Calculated properties

Zn4CuPt in C2/m, no. 12 by PET-OMAD-S (machine-learned potential) → volume 13.3 Å³ per atom
Sn2Ba7Li2P12O40 in P-1, no. 2 by HSE → calculated band-gap energy 5.47 eV
Ti3Te2Se in R32 by PET-OMat-S (machine-learned potential) → formation energy per atom -0.75 eV atom⁻¹
BiCN2F in Cmcm, no. 63 by r2SCAN+SOC → electron band mass 0.73 m_e
In3AsSb2 in P-3m1, no. 164 by GGA-PBEsol → DOS within ~0.4 eV of EF 0.526 states/eV per atom
bismuth telluride (Bi2Te3) in C2, no. 5 by r2SCAN+rVV10 → hole effective mass mh* harmonically averaged over directions 0.321 m_e [experimental value: Bi2Te3 (R-3m): hole mass = 0.21 m_e (300 K)]
BaCaZnSe3 in Cm by GGA-PBEsol → volume 27.4 Å³ per atom
AlCu2Ti in P4/mmm, no. 123 by r²SCAN → volume 13.6 Å³ per atom [experimental value: AlCu2Ti (Fm-3m): volume = 13.66 Å³/atom (diffraction)]
Ir3Co in Pm-3m, no. 221, -1.2% (001) biaxial strain by WC → DOS within ~0.2 eV of EF 1.395 states/eV per atom, average band velocity magnitude at EF 4.078 10⁵ m/s
Cu3As2O8 in P-1, no. 2, under uniaxial strain of -1.5% in the [100] direction by GGA-PBEsol (remark: not the ground state) → volume 11.8 Å³ per atom [experimental value: unstrained Cu3As2O8 (P21/c): volume = 11.89 Å³/atom (diffraction)]
Nb2SiC in P6_3/mmc, no. 194, in the Nb2AlC lattice by r2SCAN+SOC → DOS within ~0.2 eV of EF 0.540 states/eV per atom
Br3F in Cmc21 by HSE06+D3 → a-axis length 7.481 Å, lattice constant b 8.599 Å, cell length c 7.808 Å, D_calc 3.422 g/cm³, average nearest-neighbor distance 2.083 Å, shortest center-to-vertex distance in the Br coordination polyhedron 1.839 Å
LaRbCs2F6 in Fm-3m, no. 225 by SOGGA (remark: without LO-TO splitting) → highest Γ-point phonon frequency 468 cm-1
AlInAu6 in P4/mmm, no. 123 by GGA-PBEsol → bulk modulus 150 GPa
In2TlCsCl4 in P2/m, no. 10 by r²SCAN → formation energy per atom -1.28 eV atom⁻¹
La2Y2In2O in I4/mmm by MACE-MPA-0 (machine-learned potential) → formation energy per atom -1.21 eV atom⁻¹